Computed values

Task: estimate the MACE-MPA-0 (machine-learned potential) result for Mo3 Ta3 W2 (Immm) (ε_[010] = +1.6%, uniaxial).
Answer: mean atomic volume 16.7 Å³ per atom

Task: estimate the r²SCAN result for delafossite AgInO₂.
Answer: mean atomic volume 14.8 Å³ per atom
As measured, AgInO2 (R-3m) has a volume of 14.63 Å³/atom (diffraction).

Task: estimate the GGA-PBEsol result for Ca2FeNi3P4 (P-4m2) (remark: not the ground state).
Answer: mean atomic volume 14.0 Å³ per atom

Q: What does r²SCAN give for Bi1 N1 Sc3 (Pm-3m)?
A: The mean atomic volume is 18.1 Å³ per atom.